NiSn (#194)
functional: DFT (r2SCAN)
V/N: 17 A^3/atom
expt.: volume 18.18 Å³/atom (diffraction)

CoIr2Ta (#119)
functional: DFT (r2SCAN)
V/N: 14 A^3/atom